Calculated properties

- PrScS3 [Pnma]: r²SCAN+rVV10 lattice thermal conductivity in its best direction at 300 K by the Boltzmann equation in r2SCAN 3.18 W/(m K)
- tetragonal InAs₂Te [No. 123], (310)-oriented surface: r²SCAN+rVV10 (remark: perhaps lowered by a distortion) surface energy 0.18 J/m2
- orthorhombic calcium indium antimonide (Ca₅In₂Sb₆) [No. 55]: r²SCAN+rVV10 shear modulus 24 GPa, Young's modulus 61 GPa [measured: shear modulus 21.9 GPa (speed of sound)]
- monoclinic TiK₂HF₇ [No. 11]: r²SCAN+U+rVV10, without spin-orbit coupling, over all directions (remark: or more) electron effective mass 50.00 m_e
- Ca3CdO4 [Cmmm]: r²SCAN+rVV10 volume 13.4 Å³/atom
- tetragonal intermetallic In₄PbBi₃ [No. 140]: r²SCAN+rVV10 magnetic moment 0.00 μB/atom
- Lu2MgS4 [Fd-3m]: r²SCAN0 static dielectric constant 10.6
- Sc2RhAl [Fm-3m]: r²SCAN bulk modulus 112 GPa
- hexagonal barium indium oxide (BaIn₂O₄) [No. 173]: r²SCAN volume 18.5 Å³/atom [measured: BaIn2O4 (P21/c): volume 14.68 Å³/atom (diffraction)]
- tetragonal AgLaOSe [No. 129]: r²SCAN density 7.07 g/cm³, energy above competing phases -45 meV/atom, cohesive energy 5.26 eV/atom
- orthorhombic LaGeSb [No. 63]: r²SCAN width of the hyperbolic range of photon energy 0.70 eV, chroma C* 2, lightness L* 74, redness a* 2, yellowness b* 1, least plasma energy over polarisations 1.49 eV
- trigonal magnesium zinc telluride (MgZn₄Te₅) [No. 156]: HSEsol static dielectric constant 9.2
- trigonal barium magnesium oxide (BaMgO₂) [No. 152]: r²SCAN formation energy -2.81 eV/atom
- SnV4O12 [C2]: TASK computed excess of the least direct gap over the band gap in TASK 0.06 eV
- tetragonal magnesium tantalum nitride (MgTaN₂) [No. 141]: r²SCAN shear modulus 192 GPa, Young's modulus 464 GPa
- hexagonal lanthanum zirconium antimonide (La₃ZrSb₅) [No. 193], (101̄0)-oriented surface: r²SCAN+rVV10 work function 3.42 eV
- rhombohedral palladium selenide (Pd₃Se₂) [No. 155]: GGA-PBEsol resistivity at 300 K of a square wire 8 nm wide 42.4 μΩ cm
- spinel CdY₂Te₄: r²SCAN shear modulus 15 GPa, Young's modulus 40 GPa
- rhombohedral intermetallic Pd₃CuGa₄ [No. 146]: r²SCAN with the coupling to phonons Sommerfeld coefficient γ in r2SCAN 3.75 mJ/(mol K²)
- SnV6O12 [R-3]: r²SCAN bulk modulus 222 GPa
- orthorhombic calcium cadmium oxide (CaCd₃O₄) [No. 44]: r²SCAN volume 15.5 Å³/atom
- orthorhombic yttrium tin antimonide (Y₂SnSb) [No. 63]: r²SCAN+rVV10, from the optical spectrum plasma energy of the free electrons 2.63 eV
- Ni3ZnB2 [C2/m]: r²SCAN magnetic moment 0.00 μB/atom
- orthorhombic titanium tin oxide (Ti₃SnO₈) [No. 65]: PBE0, of the electrons alone, at long wavelengths refractive index 2.310, birefringence 0.206